First-principles data

At the HSEsol level, MgBaPoTe [I2₁2₁2₁] shows a heat of formation of -1.3 eV/atom.

At the Slack's formula on r2SCAN+rVV10's elastic constants level, TiScRbO₄ [P2₁/m] shows a κL (Slack, 300 K) of 2.7 W/(m K).

According to a study of an altermagnet's splitting in HSE06 (with r2SCAN+U's k-mesh correction), Fe2(PO4)Cl [Fddd] has an average altermagnetic spin splitting (HSE06) of 0.230 eV.

According to rev-vdW-DF2, AuKTe [Pmma] has a heat of formation of -0.6 eV/atom.

According to DFT (r2SCAN), OsAsTe [P2₁/c] has a calculated smallest direct gap of 1.15 eV.

According to r2SCAN+U+rVV10, Na₂Ni(SeO₄)₂·2H₂O [P1̄] has a density of 3.59 g/cm^3 and a ΔE vs. competing phases of -29 meV per atom.

At the DFT (r2SCAN) level, KScC₂O₆ [R3̄] shows a heat of formation of -2.3 eV/atom.

According to DFT (r2SCAN), LaPdAl2 [Cmcm] has a volume per atom of 22 A^3/atom.

According to rev-vdW-DF2, TaBr₂Cl₃ [Pmmn] has a calculated smallest direct gap of 2.77 eV.

According to DFT (r2SCAN), NiO2 [R-3m] has a calculated band-gap energy of 1.4 eV.

At the r2SCAN+rVV10 level, zinc phosphorus triselenide (Zn₂P₂Se₆) [R3̄] shows a volume per atom of 23 A^3/atom.

At the r2SCAN+U level, ReNiBiO₆ [Cc] shows a volume per atom of 15 A^3/atom.

At the a fit to the RPA's screening (on r2SCAN's bands) level, vacancy-ordered double perovskite cesium tellurium chloride shows a range-separation parameter of 1.23 Å⁻¹.

According to DFT (r2SCAN), Ca₂BaSi₃O₉ [P1̄] has a volume per atom of 13 A^3/atom. In experiments on it, the volume is 13.20 Å³/atom (diffraction).

At the DFT-PBEsol level, fluorite-type In₂Au shows a heat of formation of -0.3 eV/atom. In the lab, it shows a formation enthalpy of -18 kcal/mol, or -0.26 eV/atom (298.15 K).

At the HSEsol level, GeSiC₂ [I4̄2d] shows a heat of formation of 0.0 eV/atom.

At the DFT-PBE level, Pt₃RbB₂ [P6/mmm] shows a heat of formation of -0.2 eV/atom.

According to r2SCAN+rVV10, CoCs₃Cl₅ [I4/mcm] has a heat of formation of -2.0 eV/atom.

At the DFT (r2SCAN) level, ZnRb₃P₂H [Cm] shows a density of 2.52 g/cm^3, a ΔE vs. competing phases of 74 meV per atom and a cohesive energy of the solid of 2.24 eV/atom.

At the DFT (r2SCAN) level, LiAlSi2O6 [C2] shows a density of 2.43 g/cm^3, a ΔE vs. competing phases of 8 meV per atom and a cohesive energy of the solid of 6.18 eV/atom. When LiAlSi2O6 (C2) is measured, the density is 3.18 g/cm³ (spodumene).

At the r2SCAN+U level, La2ZnFeO6 [P21/c] shows a magnetic moment per atom of 0.4 μB/atom.

At the r2SCAN+U level, RuFe₃Li₂O₈ [P4₃32] shows a volume per atom of 11 A^3/atom.

At the r2SCAN+rVV10 level, Th₂CN₄ [P3̄m1] shows a calculated smallest direct gap of 2.42 eV.

According to DFT (r2SCAN), elpasolite BiNaCs₂F₆ has a density of 5.30 g/cm^3, a ΔE vs. competing phases of -17 meV per atom and a cohesive energy of the solid of 3.85 eV/atom.

According to r2SCAN+U, ZrCrOF₅ [P1] has a magnetic moment per atom of 0.0 μB/atom.

According to r2SCAN+U, VMn₂F₆ [P312] has a magnetic moment per atom of 0.3 μB/atom.

According to DFT (r2SCAN), MnCsSb [P4/nmm] has a density of 4.98 g/cm^3, a ΔE vs. competing phases of -113 meV per atom and a cohesive energy of the solid of 2.69 eV/atom.

At the DFT-PBE level, Gd2MnO5 [C2/m] shows a heat of formation of -2.9 eV/atom.

At the r2SCAN+rVV10 level, YRb₃Cl₆ [P2₁/c] shows a density of 2.80 g/cm^3, a ΔE vs. competing phases of 20 meV per atom and a cohesive energy of the solid of 3.98 eV/atom.

At the DFT (r2SCAN) level, iron(III) niobate (FeNbO₄) [Pnc2] shows a magnetic moment per atom of 0.0 μB/atom.

According to r2SCAN+U, with Eu²⁺ and U = 5 eV, ZrEuS₃ [Pnma] has a r2SCAN+U band gap including 4f electrons of 0.53 eV.

At the r2SCAN+U fit to orders, Monte Carlo level, lanthanum nickel manganite (La₂NiMnO₆) [P2₁/c] (transition: Curie) shows a TC (energy-mapping method) of 271 K. In the lab, it shows a Curie temperature of 288 K (roughly, by SQUID magnetometry, on a single crystal).